Simulation summary

trigonal InGaP<sub>2</sub> (space group P3m1) (+1.2% uniaxial strain parallel to [0001]) was studied in GFN1-xTB (tight binding), where its volume per atom equals 24 Å³ per atom.
Within PET-MAD-S 1.6 (machine-learned potential), TaWMoC2 (space group R3m) is found to have a volume per atom of 12 Å³ per atom.
trigonal Zn<sub>2</sub>SSe (space group P3m1) (+1.6% equibiaxial strain in (0001)) was studied in PBE, where its volume per atom equals 22 Å³ per atom.
Within PET-OMAD-S (machine-learned potential), cubic Pb<sub>3</sub>NBi (space group Pm-3m) is found to have a volume per atom of 26 Å³ per atom.
Within PET-OMAD-S (machine-learned potential), tetragonal Ta<sub>3</sub>TiC<sub>4</sub> (space group I4/mmm) is found to have a volume per atom of 11 Å³ per atom.
Within PBEsol, trigonal BeCdSSe (space group P3m1) (-0.75% equibiaxial strain in (0001)) is found to have a volume per atom of 20 Å³ per atom.
Within LDA, rock salt RbBr (space group Fm-3m) is found to have a volume per atom of 37 Å³ per atom. As measured, RbBr (Fm-3m) has a volume of 40.65 Å³/atom (diffraction).
Within PBEsol, WC-type TaN (+1.5% uniaxial strain parallel to [0001]) is found to have a volume per atom of 11 Å³ per atom. As measured, unstrained TaN (P-6m2) has a volume of 10.78 Å³/atom (diffraction).